Calculated properties

Boltzmann equation in PET-MAD, on a structure that the potential relaxed and DFT didn't run on Cu3NbS4 (copper niobium sulfide) (space group P-43m), temperature: 300 finished: average κL at 300 K (MLIP, BTE) = 3.67 W/mK, largest principal value of the lattice thermal conductivity tensor at 300 K (machine learning interatomic potential, phonon BTE) = 3.67 W/mK, lattice thermal conductivity along the least conductive direction at 300 K (BTE, machine-learned potential) = 3.67 W/mK, lattice thermal conductivity anisotropy ratio κ_max/κ_min at 300 K (BTE, machine-learned potential) = 1.00, average isotopically pure lattice thermal conductivity at 300 K (BTE, machine-learning potential) = 3.70 W/mK, MLIP-BTE average phonon linewidth normalized by frequency at 300 K = 2.90 % [measured: thermal conductivity 2.71 W/(m K) (polycrystal, 323 K, laser flash)]
Boltzmann equation in PET-MAD, on a structure that the potential relaxed and DFT didn't run on Mg1 S2 Zn1 (space group P-4m2), temperature: 300 finished: average κL at 300 K (MLIP, BTE) = 20.69 W/mK, largest principal value of the lattice thermal conductivity tensor at 300 K (machine learning interatomic potential, phonon BTE) = 22.46 W/mK, lattice thermal conductivity along the least conductive direction at 300 K (BTE, machine-learned potential) = 17.16 W/mK, lattice thermal conductivity anisotropy ratio κ_max/κ_min at 300 K (BTE, machine-learned potential) = 1.31, average isotopically pure lattice thermal conductivity at 300 K (BTE, machine-learning potential) = 21.93 W/mK, MLIP-BTE average phonon linewidth normalized by frequency at 300 K = 0.83 %